Computed values

formula; space group; case; theory; remark; result; lab value
SnO2; P3121, #152; -; MACE-MPA-0 (machine-learned potential); -; atomic volume 19.4 Å3/atom; SnO2 (P42/mnm): volume 11.91 Å³/atom (diffraction)
ordered Si0.5Ge0.5OS; Cmmm, #65; -; MACE-MPA-0 (machine-learned potential); -; atomic volume 13.5 Å3/atom; -
CdBe4Se5; I-4m2, #119; -; PET-OMat-S (machine-learned potential); -; incompressibility 66 GPa; -
beta-quartz GeO2; P6222; -; PET-OMAD-S+D3(BJ) (machine-learned potential); -; atomic volume 16.2 Å3/atom; GeO2 (P42/mnm): volume 9.26 Å³/atom (diffraction)
Mg3H4O5; P-3m1, #164; +2.4% [1-100] uniaxial strain; r2SCAN+D3(BJ); -; calculated minimum direct energy gap 4.688 eV; -
RbK2Mn2F7; I4/mmm, #139; biaxial ε_∥ = +1.5%, (001) plane; PBE; "not the ground state; without LO-TO splitting"; top zone-centre optical mode 396 cm-1; -
MnFe2; P-3m1, #164; -; PBE; "doubtful: the pseudopotential, basis or grid may have caused an error; without LO-TO splitting"; top zone-centre optical mode 309 cm-1; -
LaTa3O9; C2/m; +1.6% uniaxial strain along [001], other dimensions held; SevenNet-0 (machine-learned potential); -; "energy difference ΔE with respect to the unstrained lattice 3.318 meV atom⁻¹; uniaxial stress (tension positive) 4.526 GPa"; -
Ta2O5; P21/m, #11; using the V2O5 cell parameters; PBE0+D3(BJ)-ATM; -; calculated minimum direct energy gap 5.240 eV; unstrained Ta2O5 (Amm2): band gap 4.0 eV (powder, diffuse reflectance)
NaEuGa6; P4/mmm, #123; -; MACE-MPA-0 (machine-learned potential); -; atomic volume 20.6 Å3/atom; -
RbMgInP2; P-4m2, #115; -; PET-MAD-S 1.6 (machine-learned potential); -; "shear modulus (VRH average) 11.35 GPa; Hill-averaged Young's modulus 30.15 GPa; elastic modulus C11 65.80 GPa; elastic modulus C12 12.67 GPa; elastic modulus C13 14.20 GPa; elastic modulus C33 50.90 GPa"; -
cubic La2O3; Ia-3, #206; -; PBEsol; doubtful: it includes the strain energy of another functional's geometry; ΔH_f -3.45 eV atom⁻¹; La2O3 (A-type hexagonal, P-3m1): formation enthalpy -1793.7 kJ/mol
ordered Ga0.5Al0.5As; P3m1, #156; -; GFN1-xTB (tight binding); -; incompressibility 61 GPa; -
CrFeN2; P-4m2, #115; -; PET-OMat-S (machine-learned potential); -; lowest Γ-point phonon frequency excluding acoustic modes (imaginary reported as negative) 184.3 cm-1; -
Ti3MoAl8; Imm2, #44; -; EAM (force field); -; atomic volume 17.1 Å3/atom; -
AlB2-type TaB2; P6/mmm; at 6 GPa; PBE; -; "N(E) within ~0.2 eV of E_F 0.344 states/eV per atom; ⟨v_F⟩ 8.674 10⁵ m/s; directionally averaged bare plasma frequency 9.178 eV; Drude ħω_p (ab-plane component) 9.052 eV; c-axis unscreened plasma energy 9.424 eV; directionally averaged resistivity–mean free path product 5.742 10⁻¹⁶ Ω m²"; -
rutile TiO2; -; under 6 GPa; PBEsol; -; atomic volume 10.1 Å3/atom; TiO2 (P42/mnm) at ambient pressure: volume 10.38 Å³/atom (diffraction)
AgTe3; Im-3m, #229; -1.5% [111] uniaxial strain; PBE; -; "lattice parameter along the a axis 6.139 angstrom; ρ_calc 7.045 g/cm³; average nearest-neighbour interatomic distance 3.070 angstrom; minimum first-shell distance around Ag 3.070 angstrom; maximum distance from Ag to its first-shell neighbors 3.070 angstrom; average strain perpendicular to the loading direction 0.581 %"; -
MgFe11O16; Pmm2, #25; -; PBE+U; -; largest single-site spin moment (m_max) 4.300 Bohr magnetons; -
ordered Hf0.25Zr0.75O2; Amm2, #38; -; PBE; -; electron band mass 0.86 m_0; -
Sr2SnS4; Ama2; -1% uniaxial strain along [100]; HSE06@PBE; -; calculated minimum direct energy gap 3.557 eV; -
PbGePBr; Pmn21, #31; +2% biaxial strain in (010), no Poisson relaxation; rev-vdW-DF2; -; "average nearest-neighbour interatomic distance 2.658 angstrom; minimum first-shell distance around P 2.399 angstrom; maximum distance from P to its first-shell neighbors 2.479 angstrom"; -
CuInTe2; R3m, #160; -; optB88-vdW; -; "N(E) within ~0.2 eV of E_F 0.161 states/eV per atom; ⟨v_F⟩ 3.780 10⁵ m/s"; -
Ti2V3Mo3; Pmm2; -; PBE; -; atomic volume 15.1 Å3/atom; -
Ni6Al7In2; R3, #146; +1.2% [1-100] uniaxial strain; PBE; -; average strain perpendicular to the loading direction -0.287 %; -
HfNiSb; Pnma, #62; -; PBE; -; calculated E_g sampled on the k-grid (possibly larger than the full-zone gap, set to 0 when less than 0.1 eV) 0.00 eV; -
ordered In0.5Al0.5N; P3m1, #156; -; GW (G0W0@PBE); -; calculated minimum direct energy gap 1.498 eV; In0.5Al0.5N (alloy, wurtzite, P63mc): optical gap 2.56 eV (film, sputtered on sapphire, degenerate n-type 10^20-10^21 cm-3, Burstein-Moss shifted)
W2SnS5Se; -; two-dimensional crystal; PBE; doubtful; electron affinity (EA) 5.26 eV; -
Ti2CO2; I-4m2, #119; -; LDA; -; calculated VBM–CBM gap 0.68 eV; -
MnO2; Fm-3m, #225; -; HSE06; -; largest single-site spin moment (m_max) 3.812 Bohr magnetons; MnO2 (P42/mnm): ordered moment 2.34 μB (for Mn)
GaAlO3; R3m, #160; biaxial ε_∥ = +1.6%, (11-20) plane; PBE; -; atomic volume 10.1 Å3/atom; -
Cs2ClBr; C2/m; +1.6% biaxial strain in the (001) plane; PBEsol; -; electron band mass 0.39 m_0; -